First-principles data

Ba2Zn6In (P-3m1) / SevenNet-l3i5 (machine-learned potential) / average volume per atom 24.1 Å^3/atom
oP10-iron tetraboride / DFT-PBEsol / average volume per atom 7.0 Å^3/atom; vs observed: volume = 7.28 Å³/atom (diffraction)
Sc4RhAg3 (P4/mmm) / PET-MAD-S 1.6 (machine-learned potential) / average volume per atom 19.1 Å^3/atom
VPt3Zn2 (P4/mmm) / MACE-MPA-0 (machine-learned potential) / average volume per atom 14.4 Å^3/atom